First-principles data

Calculations on TaMo (Pm-3m) with r²SCAN+rVV10 yield a net moment of 0.0 μB/atom. Calculations on Ba2MgBi2 (Ibam, orthorhombic) with r²SCAN+rVV10 yield a net moment of 0.0 μB/atom. Calculations on NaYGa2Br6 (P21/c, monoclinic) with r2SCAN yield a net moment of 0.0 μB/atom. Calculations on Li7Mg2Ga7O16 (P2/m, monoclinic) with r2SCAN yield a net moment of 0.0 μB/atom. Calculations on β-Mg2P2O7 (C2/m, monoclinic) with r2SCAN yield a net moment of 0.0 μB/atom. With r²SCAN+rVV10, we obtain for CsRu4As3 (P4/mmm, tetragonal) a net moment of 0.0 μB/atom. With r²SCAN+rVV10, we obtain for CsTlF2 (P21/c) a net moment of 0.0 μB/atom. With r2SCAN, we obtain for β-DyAl3 (R-3m) (remark: 4f moments left out) a net moment of 0.0 μB/atom. Calculations on LaPd2 (P6/mmm) with PBE yield a net moment of 0.0 μB/atom. Calculations on TlScO2 (Pmmn, orthorhombic) with r²SCAN+rVV10 yield a net moment of 0.0 μB/atom. With PBEsol, we obtain for LaSnTe3 (P4/nmm, tetragonal) a net moment of 0.0 μB/atom. Calculations on CaIn2O2Cl4 (C2/m, monoclinic) with vdW-DF-cx yield a net moment of 0.0 μB/atom. Calculations on TlI (Fm-3m, cubic) with r²SCAN+rVV10 yield a net moment of 0.0 μB/atom. Calculations on CuNb2PS2 (P63mc, hexagonal) with r2SCAN yield a net moment of 0.0 μB/atom. With r2SCAN, we obtain for MgCuGe (P4/nmm, tetragonal) a net moment of 0.0 μB/atom. Calculations on Be2GeSe4 (I-4, tetragonal) with r²SCAN+rVV10 yield a net moment of 0.0 μB/atom. With optB86b-vdW, we obtain for 1T-NbS2 (P-3m1) a net moment of 0.0 μB/atom. With r2SCAN, we obtain for MnAu4 (I4/m) a net moment of 0.9 μB/atom. In the lab, MnAu4 (I4/m) shows a saturation moment per atom of 0.82 μB (tetragonal Ni4Mo-type, 4 K, SQUID magnetometry). Calculations on CaHgO2 (P63/mmc, hexagonal) with r²SCAN+rVV10 yield a net moment of 0.0 μB/atom. Calculations on Ca2CuNiN2 (P42/mnm) with r2SCAN yield a net moment of 0.2 μB/atom. Calculations on K3Cu3Sb2 (R-3m, rhombohedral) with r²SCAN+rVV10 yield a net moment of 0.0 μB/atom. Calculations on RaCu (R-3m) with optB86b-vdW yield a net moment of 0.0 μB/atom. With r2SCAN, we obtain for LuYO2S (P3m1) a net moment of 0.0 μB/atom. With r2SCAN, we obtain for PbGe(BO3)2 (R-3) a net moment of 0.0 μB/atom.